Mg3MnAu12 (P4/mmm); r²SCAN; volume per atom 17.2 Å^3/atom
CuFeNi (Imm2, #44); r²SCAN; volume per atom 11.3 Å^3/atom
Ga₂SrZn₄ (Cmmm, #65); r²SCAN; volume per atom 18.4 Å^3/atom
LiCuCO3 (Ibca); r²SCAN; volume per atom 10.6 Å^3/atom
K2PuI4Cl2 (C2/m); r²SCAN+rVV10; volume per atom 37.9 Å^3/atom
CsLi3Pb4Cl12 (Im-3); r²SCAN+rVV10; volume per atom 28.4 Å^3/atom
AgAu₄Ba₂Sn₃ (P4̄m2, #115); r²SCAN; volume per atom 25.8 Å^3/atom
CrIr₂Rh₅ (I4/mmm, #139); r²SCAN; volume per atom 13.8 Å^3/atom
Rh₃W₂Zn (P4/mmm, #123); r²SCAN; volume per atom 14.2 Å^3/atom
K2SrZrSe4 (P2/m); r²SCAN+rVV10; volume per atom 28.9 Å^3/atom
Y2CoCu3Ga4 (P-4m2); r²SCAN; volume per atom 16.7 Å^3/atom
FeNi₁₄W (P4/mmm, #123); r²SCAN; volume per atom 10.9 Å^3/atom
GaGeLi₂S₄ (Pmn2₁, #31); r²SCAN; volume per atom 20.7 Å^3/atom
Mn7Sb10O18Br8 (P-1); r²SCAN+U+rVV10; volume per atom 19.3 Å^3/atom; vs experiment: volume 19.50 Å³/atom (293 K, diffraction)
AgGaMgPd (F4̄3m, #216); r²SCAN; volume per atom 15.8 Å^3/atom
AgBiCl₅K (C2/c, #15); r²SCAN+rVV10; volume per atom 29.5 Å^3/atom